Computed values

Compound	Symmetry	Case	observed	Method	Remark	Result
(11-20) Nb2MoCN2 surface	P-6m2	4.4 Å film	-	r2SCAN meta-GGA	doubtful: it includes the strain energy of another functional's geometry	surface energy 2.88 J/m²
Ga2Al2N3P	P3m1	-	-	MACE-MPA-0 (machine-learned potential)	without LO-TO splitting	highest zone-center phonon frequency 671 cm⁻¹
NbWSe4	Pmmn	sheet, 1 layer	-	PBE+D3(BJ)	-	work function 5.32 eV
NaCuO	I4/mmm	Co substituting for Cu, 1 in 12	-	GGA-PBEsol	doubtful	net spin moment of the cell 2 μB
(0 1 0) HfTi3N4 surface	C2/m	6.1 Å film	-	GGA-PBE	-	work function 3.26 eV
BiSbSeTe2	-	neutral Te vacancy (V(Te)) (site 4 of 4) in a sheet, 20-atom cell	-	HSE06@PBE	doubtful	electron affinity 4.30 eV
B2 NiMn	-	-	-	GGA-PBE	-	net magnetic moment 2.16 μB per atom
TaMoSe4	Cm	-	-	rVV10	-	density of states within about 0.4 eV of the Fermi level 0.577 states/eV per atom
CoNi3Si8	Pm-3m	Mn replacing Ni (Mn(Ni)), 1 in 6	-	rSCAN	-	density of states within about 0.4 eV of the Fermi level 0.227 states/eV per atom
Ni2GeSi	Pmn21	(100) surface, 6.7 Å film	-	GGA-PBEsol	-	density of states within about 0.2 eV of the Fermi level 0.422 states/eV per atom
Ba2ZrSnO6	P4/mmm	N replacing O (N(O)) (next to 2 Sn), 16.7% N	undoped BaZr0.5Sn0.5O3 (alloy, Pm-3m): band gap = 4.2 eV (UV-vis diffuse reflectance at room temperature)	HSE06 hybrid DFT	doubtful: the cells may be in different spin or electronic states, so their differences needn't come from the stated change	calculated widest gap near the Fermi level 2.625 eV; calculated gap between filled and empty levels 0.000 eV
(10-10) Li3YBi2 surface	P-3m1	12.1 Å film	-	GGA-PBEsol	doubtful: it includes the strain energy of another functional's geometry	surface energy 0.88 J/m²
KGa3	Fm-3m	-	-	PW91	-	calculated band gap 0.00 eV
Hf2Si2PI	P4mm	-	-	GGA-PBEsol	-	density of states within about 0.4 eV of the Fermi level 0.257 states/eV per atom
fergusonite YNbO4	C2/c	-	-	MACE-MPA-0 (machine-learned potential)	-	formation energy -3.27 eV per atom
WC-type niobium nitride	-	neutral N vacancy (V(N)), 36-atom cell, N-rich	-	DFT-LDA	-	formation energy 5.11 eV
Rb2ClI	P4/mmm	-	-	HSE06@PBE	-	calculated smallest direct gap 4.451 eV
In3GaTe4	I-42m	Fe replacing Ga (Fe(Ga)), 1 in 4	-	GGA-PBEsol	doubtful: the moment doesn't fit the electron count, so bands are partly filled on this k-mesh	net spin moment of the cell 4.185 μB; largest spin moment on one atom 3.148 μB
monoclinic ZrO2	P21/c	(001) surface, 10.4 Å film	bulk ZrO2 (P21/c): band gap = 5.5 eV	GGA-PBE	-	calculated band gap 3.59 eV
germanium monosulfide	R3m	two-dimensional (2D) nanosheet, 1 layer	GeS (Pnma): electron affinity = 4.11 eV (photoemission ionisation energy minus band gap)	PBE0@PBE	doubtful	electron affinity 3.45 eV
MnBi2Se4	P-1	-	-	GGA-PBE	not the ground state	calculated widest gap near the Fermi level 0.240 eV; calculated gap between filled and empty levels 0.240 eV
WMoAl10	P312	In replacing Al (In(Al)) (site 5 of 5), 1 in 30	-	GGA-PBEsol	-	lattice constant a 4.905 Å; lattice constant c 8.849 Å; mean distance from the doped site to its 12 nearest neighbours 2.835 Å; change in volume per atom 1.323 %
Al5PAs4	R3m	-	-	GGA-PBE	-	volume 23.0 Å³ per atom
silicon disulfide	-	(110) thin film, about 10 Å thick, with Te for the outermost S	-	GGA-PBEsol	-	electron affinity 4.18 eV